| compound | symmetry | case | measured | functional | result |
|---|---|---|---|---|---|
| InPm₂Te | Cmcm | V_In[0] center, indium-rich environment | - | r²SCAN | E_form 2.57 eV |
| PdPb2 | I4/mcm | no spin | - | r²SCAN | density 12.20 g/cc; cohesive energy 3.46 eV atom⁻¹; density of states at the Fermi level 0.499 per eV per atom |
| Ca3N2 | R-3c | - | Ca3N2 (α, anti-bixbyite, Ia-3): band gap 1.55 eV | GW (G0W0 from r2SCAN) | computed band gap 1.89 eV |
| Pt3Bi4Te2 | P31m | - | - | GGA-PBEsol | shear modulus μ 19 GPa; E-modulus 52 GPa |
| AgNd₃S₇Si(10-11) surface | P6₃ | - | - | r2SCAN+rVV10 | surface energy σ 0.91 J/m2 |
| ordered HgTe₀.₇₅S₀.₂₅ | I-42m | - | - | r²SCAN | density 7.69 g/cc; energy above the convex hull of competing phases 22 meV atom⁻¹; cohesive energy 1.63 eV atom⁻¹; density of states at the Fermi level 0.01 per eV per atom |
| GaSb₃Zr₂(001) surface | P-4m2 | - | - | r²SCAN | surface energy σ 0.78 J/m2 |
| CuFeO₅P | Pnma | - | volume 10.77 Å³/atom (diffraction) | r2SCAN+U | cell volume per atom 10.8 A^3/atom |